First-principles data

Crystal	Space group	Case	lab value	Theory	Remark	Result
CdHgS₄Zn₂	P3m1	+1% (0001) biaxial strain	-	r2SCAN	-	lattice constant a 4.006 Å; cell length c 13.14 Å; crystallographic density D_x 5.200 g/cm3; average distance from each atom to its closest neighbor 2.414 Å; shortest center-to-vertex distance in the Zn coordination polyhedron 2.325 Å; maximum distance from Zn to its first-shell neighbors 2.414 Å
S₄SnSr₂	Ama2	uniaxial strain ∥ [100]: +1%	S4SnSr2 (Ama2): a = 9.977, b = 10.311, c = 7.243 Å (diffraction, on the paper's own axes); unstrained S4SnSr2 (orthorhombic): density = 3.76 g/cm³ (X-ray density)	r2SCAN	-	lattice constant a 10.15 Å; unit-cell parameter b 10.39 Å; cell length c 7.283 Å; crystallographic density D_x 3.650 g/cm3; average distance from each atom to its closest neighbor 2.549 Å; shortest center-to-vertex distance in the S coordination polyhedron 2.393 Å
Ca₄Ni₉O₁₇	C2	-	-	PBE+U	-	lattice constant a 10.51 Å; unit-cell parameter b 6.025 Å; cell length c 10.93 Å; conventional-cell β 99.50 degrees
Ca₂P	R-3m	-1% (0001) biaxial strain	-	r2SCAN+D3(BJ)	-	lattice constant a 4.155 Å; cell length c 20.31 Å; crystallographic density D_x 1.823 g/cm3; average distance from each atom to its closest neighbor 2.810 Å; shortest center-to-vertex distance in the P coordination polyhedron 2.810 Å; maximum distance from P to its first-shell neighbors 2.810 Å
Ge₂Sc₂Te₅	P-3m1	-	-	rVV10	-	lattice constant a 4.235 Å; cell length c 17.25 Å; crystallographic density D_x 5.413 g/cm3; average distance from each atom to its closest neighbor 2.957 Å; shortest center-to-vertex distance in the Ge coordination polyhedron 3.015 Å; maximum distance from Ge to its first-shell neighbors 3.045 Å
HgTe₄Zn₃	P3m1	+1.5% (11-20) biaxial strain	-	r2SCAN	-	lattice constant a 4.424 Å; cell length c 14.73 Å; crystallographic density D_x 6.114 g/cm3; average distance from each atom to its closest neighbor 2.693 Å; shortest center-to-vertex distance in the Zn coordination polyhedron 2.668 Å; maximum distance from Zn to its first-shell neighbors 2.703 Å
SrMn2As2	P-3m1	no spin	-	PBEsol	-	lattice constant a 3.816 Å; cell length c 7.404 Å; crystallographic density D_x 6.178 g/cm3; average distance from each atom to its closest neighbor 2.407 Å
face-centered cubic iridium	-	-	a = 3.839 Å (fcc, synthetic), density = 22420 kg/m³ (at STP)	PBEsol	-	lattice constant a 3.834 Å; crystallographic density D_x 22.65 g/cm3; average distance from each atom to its closest neighbor 2.711 Å
cubic perovskite rubidium lead tribromide	-	pressure: 2 GPa	-	PBE	-	lattice constant a 5.798 Å; crystallographic density D_x 4.535 g/cm3; average distance from each atom to its closest neighbor 3.139 Å; ⟨d_NN⟩ (Rb site, 12-fold coordination) 4.100 Å
Na	I4/mmm	-	-	PBEsol	doubtful	lattice constant a 4.186 Å; cell length c 4.141 Å
GeN₄Sn₂	P2₁/m	uniaxial strain ∥ [001]: -2%	-	PBEsol	-	lattice constant a 8.547 Å; unit-cell parameter b 3.318 Å; cell length c 8.434 Å; crystallographic density D_x 5.771 g/cm3; average distance from each atom to its closest neighbor 1.920 Å; shortest center-to-vertex distance in the N coordination polyhedron 1.827 Å
Cs₂I₃Rb	I4/mmm	uniaxial strain ∥ [001]: -1.5%	-	PBEsol	-	lattice constant a 5.346 Å; cell length c 22.25 Å; crystallographic density D_x 3.824 g/cm3; average distance from each atom to its closest neighbor 3.668 Å; shortest center-to-vertex distance in the Rb coordination polyhedron 3.623 Å; maximum distance from Rb to its first-shell neighbors 3.780 Å
InPS₄	I-4	-1% (001) biaxial strain	unstrained InPS4 (tetragonal, I-4): a = 5.59 Å, density = 3.177 g/cm³ (calculated from X-ray cell)	PBE	-	lattice constant a 5.790 Å; cell length c 9.239 Å; crystallographic density D_x 2.938 g/cm3; average distance from each atom to its closest neighbor 2.137 Å; shortest center-to-vertex distance in the S coordination polyhedron 2.059 Å; maximum distance from S to its first-shell neighbors 2.059 Å
Cu₂GaO₄Sc	P-3m1	+1.5% (0001) biaxial strain	-	PBE	-	lattice constant a 3.181 Å; cell length c 11.41 Å; crystallographic density D_x 5.076 g/cm3; average distance from each atom to its closest neighbor 1.908 Å; shortest center-to-vertex distance in the Ga coordination polyhedron 2.074 Å; maximum distance from Ga to its first-shell neighbors 2.074 Å
luzonite AlAs₄Ga₃	-	-	-	PBE	-	lattice constant a 5.759 Å; crystallographic density D_x 4.658 g/cm3; average distance from each atom to its closest neighbor 2.488 Å
Cr₃FeO₆	R3	-	-	PBE	-	lattice constant a 4.964 Å; cell length c 13.86 Å; crystallographic density D_x 5.183 g/cm3; average distance from each atom to its closest neighbor 1.954 Å; shortest center-to-vertex distance in the Fe coordination polyhedron 1.962 Å; maximum distance from Fe to its first-shell neighbors 2.162 Å